First-principles data

Compound	Symmetry	System	experiment	Theory	Remark	IP [eV]
α-cristobalite-like CO₂	P4₁2₁2	(001) surface plane, 8.5 Å film	-	DFT (LDA)	-	9.44
YNaOS	P3m1	(11-20) surface, 8.5 Å film	-	DFT-PBEsol	-	4.84
GeSc₂Te₄	I4̄m2	(100) surface plane, 5.9 Å film	-	DFT-PBEsol	-	5.07
gamma-LiBO₂	-	(110) surface plane, 7.4 Å film	-	PBEsol+D3	-	6.36
rutile SnO₂	P4₂/mnm	(100) surface plane, 9.5 Å film	SnO2 (P42/mnm): ionisation energy = 7.9 eV	DFT-PBEsol	-	8.08
ScAuSSe	P3m1	atomically thin sheet, 2 layers	-	DFT-HSE06	doubtful	5.46
wurtzite InP	-	(101̄0) surface plane, 14.5 Å film	InP (F-43m): ionisation energy = 5.85 eV	DFT-PBEsol	-	5.17
SnGeSe₂	Pmc2₁	atomically thin sheet, 1 layer	-	HSE06@PBE	doubtful	4.58
GeSi₂N₄	P2₁/m	(010) surface plane, 4.4 Å film	-	PBE0@PBE	-	7.16
HfS2	P63/mmc	sheet, 1 layer	-	rev-vdW-DF2	-	7.07
HfTiO4	P21	(100) surface, 14.8 Å film	-	DFT-HSE06	-	8.30
SnGeO4	P21/c	(010) surface, 9.4 Å film	-	DFT-PBE	-	7.97
HfTiS₄ (hafnium titanium sulfide)	Pc	(010) surface plane, 11.9 Å film	-	DFT-PBE	-	5.92
AsP	C2	atomically thin sheet, 1 layer	-	PBE+D3	-	4.52
PbBr₂ (lead bromide)	P3̄m1	atomically thin sheet, 3 layers	-	DFT-r2SCAN	-	7.13
chalcopyrite AgInSe2	I-42d	(110) surface, 6.6 Å film	-	DFT-PBE	-	5.65
Sb₂SeTe₂	-	atomically thin sheet	-	DFT-HSE06	doubtful	5.80
rock-salt LiCl	Fm-3m	(001) surface, 12.7 Å film	-	DFT-PBEsol	-	7.04
α-SnO	P4/nmm	atomically thin sheet, 1 layer	SnO (P4/nmm): ionisation energy = 4.65 eV (film, p-type, measured in air, photoelectron spectroscopy in air)	rVV10	-	5.59
K2NiF4-type ZrBa₂S₄	-	(100) surface plane, 7.4 Å film	-	DFT-PBEsol	-	4.34
LaYO₃ (lanthanum yttrium oxide)	P3m1	(112̄0) surface plane, 7.6 Å film	-	DFT (LDA)	-	4.41
ZrTiO₄ (zirconium titanium oxide)	I4̄m2	(100) surface plane, 3.9 Å film	-	DFT-HSE06	-	8.25
HfO₂ (hafnium oxide)	P4₂/nmc	(100) surface plane, 3.5 Å film	-	MS2	-	6.09
Cd₂PCl	-	(112̄0)-oriented film, about 9 Å thick (on the ordered crystal's own axes), with As for the outermost P	-	HSE06@PBE	-	5.64
Hf3SnS6Se2	-	sheet	-	DFT-r2SCAN	-	6.49
tetragonal TiSrO₃	-	(100) surface plane, 5.5 Å film	TiSrO3 (cubic perovskite, Pm-3m): ionisation energy = 7.5 eV ((001) face, photoelectron spectroscopy)	DFT-HSE06	-	6.50
thortveitite-type In₂Ge₂O₇	C2/m	(110) surface plane, 5.3 Å film	-	HSE06@PBE	-	8.83
GeBiSbTe₄	-	atomically thin sheet	-	DFT-PBE	-	5.09
SrCd2As2	P-3m1	(0001) surface, 14.7 Å film	-	DFT-PBEsol	-	4.22
As₂Se₃	-	neutral vacancy on the Se sublattice (site 2 of 3) in a sheet, 30-atom cell	-	DFT (LDA)	-	5.07
ZrHf₂Se₂S₃Te	-	atomically thin sheet	-	DFT (LDA)	-	5.41
Cd₂SSe	P3m1	(112̄0) surface plane, 8.4 Å film	-	DFT-HSE06	-	6.57